Computed values

* Sn5GeSi3C in Cm, -1.5% biaxial strain in the (001) plane: PET-OMat-S (machine-learned potential) (remark: without LO-TO splitting) maximum zone-center phonon frequency (no LO-TO splitting) 526 1/cm
* MgY₄Se₇ in No. 8, +1% uniaxial strain along [010]: r²SCAN static refractive index n(0) averaged over directions 2.676
* BaCaZnBi₂ in No. 36, +1.5% biaxial strain in the (001) plane, other dimensions held: HSE12 theoretical minimum direct band gap 0.574 eV
* Heusler ScPd₂Sn: r²SCAN+SOC density of states within about 0.2 eV of the Fermi energy 0.448 states/eV per atom, average band velocity magnitude at E_F 5.223 10⁵ m/s
* Hg₂Mg₃S₂Te₃ in No. 44: HISS theoretical band gap 1.44 eV
* FeSi-type chromium monosilicide: PET-OMAD-S (machine-learned potential) (remark: without LO-TO splitting) maximum zone-center phonon frequency (no LO-TO splitting) 478 1/cm
* RbAgZnS₂ in No. 15: BEEF-vdW ΔE_f -0.76 eV per atom
* In₅GaP₄Sb₂ in No. 21, +0.5% uniaxial strain along [010]: MACE-MPA-0 (machine-learned potential) lowest Γ-point phonon frequency excluding acoustic modes (imaginary reported as negative) 45.98 1/cm
* Pd₃CuIn₂ in No. 123: PBEsol ΔE_f -0.41 eV per atom
* TaNbMn in Imma: r²SCAN magnetization M 0.47 Bohr magnetons per atom
* Be₂ZnHgS₄ in No. 111, +1% biaxial strain in the (001) plane: PBEsol ε(0) 10.4
* CsBeBr₃ in No. 12: r²SCAN mean clamped-ion dielectric constant 2.769, static refractive index n(0) averaged over directions 1.664
* RuB2-type osmium diboride, +1% biaxial strain in the (001) plane: PBEsol cell volume per atom 9.2 Å3/atom; vs measured: unstrained OsB2 (Pmmn): volume 9.18 Å³/atom (diffraction)
* Si₂C₃ in No. 12: vdW-DF-cx (remark: doubtful: it includes the strain energy of another functional's geometry) ΔE_f 0.57 eV per atom
* SO3 in P21/c, +3% biaxial strain in the (010) plane: PET-OMAD-S+D3(BJ) (machine-learned potential) (remark: without LO-TO splitting) maximum zone-center phonon frequency (no LO-TO splitting) 1482 1/cm
* titania-II, +1.2% uniaxial strain along [010]: r²SCAN (remark: without LO-TO splitting) maximum zone-center phonon frequency (no LO-TO splitting) 820 1/cm; vs measured: unstrained TiO2 (rutile, P42/mnm): highest zone-centre phonon 826 cm⁻¹ (Raman)
* Sc3HF2Br3I3 in Cm: rVV10 G_Hill 13.95 GPa, Hill Young's modulus E_H 36.83 GPa, frequency of the highest optical mode at Γ in the computed cell 920.4 1/cm, E_mix (ref. ScHBrI and ScFBrI, both R3m) -3.035 meV/atom, ν_VRH 0.320
* In₃B₂NAs₄ in No. 160: HISS cell volume per atom 19.1 Å3/atom
* ScZrZn2 in P4/mmm: optB86b-vdW ΔE_f -0.34 eV per atom
* Ag₂HgSiO₄ in No. 31: PBEsol lowest Γ-point phonon frequency excluding acoustic modes (imaginary reported as negative) -35.09 1/cm
* Ag₂CdSiSe₃Te in No. 8: vdW-DF-cx cell volume per atom 25.9 Å3/atom
* AuSnAs in C2: r²SCAN+D3(BJ)-ATM cell volume per atom 24.6 Å3/atom
* Mg₆ZnGa in No. 139: r²SCAN density of states within about 0.2 eV of the Fermi energy 0.347 states/eV per atom
* AuCrS₂ in No. 166, +2% biaxial strain in the (10-10) plane: PBEsol magnetization M 0.00 Bohr magnetons per atom